- Co₃Fe₂, (0001) slab, approximately 8 Å thick, {111} in cubic notation: optB88-vdW magnetic moment per atom 2.10 μ_B/atom
- CoAgCu4 [P4mm], (110) surface, 5.5 Å film: WC magnetic moment per atom 0.28 μ_B/atom
- CuRuCa₂O₆ [R3, no. 146]: optB88-vdW magnetic moment per atom 0.10 μ_B/atom
- monoclinic wolframite-type CuWO4 [P2/c], (010) surface, 5.5 Å film: HSE06 (remark: not the ground state) magnetic moment per atom 0.17 μ_B/atom
- CoLaO₃ (100) [Pnma, no. 62], 10.6 Å thin film: r²SCAN magnetic moment per atom 0.48 μ_B/atom
- Ni₅Ge [Cmme, no. 67]: HSE06 magnetic moment per atom 0.49 μ_B/atom
- CoFe [R-3m]: r2SCAN-L magnetic moment per atom 2.27 μ_B/atom; vs experiment: Fe0.5Co0.5 (Pm-3m): saturation moment per atom = 2.42 μB (magnetization)
- CoMnCrSi [F4̄3m, no. 216]: TASK magnetic moment per atom 2.00 μ_B/atom